DFT results

With rigid-ion Morse (force field), we obtain for Ge1 O6 Sn1 Zn2 (R3) an elastic constant C44 of 105.8 GPa, a Poisson's ratio νH in the Hill approximation of 0.279, an isotropic aggregate VP of 7.228 km s⁻¹, an aggregate shear-wave velocity VS of 4.003 km s⁻¹ and a Debye temperature (elastic) of 611.9 K.
Calculations on chalcopyrite CuAlSe2 (I-42d) with PET-OMAD-S+D3(BJ) (machine-learned potential) yield a cell volume per atom of 20.6 Å^3/atom. Measurements on CuAlSe2 (I-42d) find a volume of 21.54 Å³/atom (diffraction).
With PBEsol, we obtain for Mg1 O3 Ti1 (R3m) an enthalpy of formation of -2.76 eV atom⁻¹. Experimentally, Mg1 O3 Ti1 (R-3) has a formation enthalpy of -1572.6 kJ/mol (298.15 K, solution calorimetry).
With PET-MAD-S 1.6 (machine-learned potential), we obtain for Al1 Ga2 In3 N6 (Cm) an enthalpy of formation of -0.50 eV atom⁻¹.
With r2SCAN, we obtain for HfTaPd2Si4 (Pm) a unit-cell edge length a of 4.869 angstrom, a b lattice parameter of 3.602 angstrom, a cell length c of 7.238 angstrom, a calculated density of 8.957 g/cm3, a ⟨dNN⟩ of 2.514 angstrom and a lattice parameter β (conventional cell) of 91.06 deg.
With LDA, we obtain for As4 Ga5 P1 (R3m) a calculated min. direct gap of 0.666 eV. Experimentally, As4 Ga5 P1 (alloy, F-43m) has a band gap of 1.62 eV (300 K).
With PBE, we obtain for As1 Ga1 In4 Sb4 (R3m) a mean density of states in a window of roughly ±0.2 eV centred on EF of 0.042 states/eV per atom.
With r2SCAN, we obtain for hexagonal WC (remark: without LO-TO splitting) a maximum zone-center phonon frequency (no LO-TO splitting) of 618 cm-1.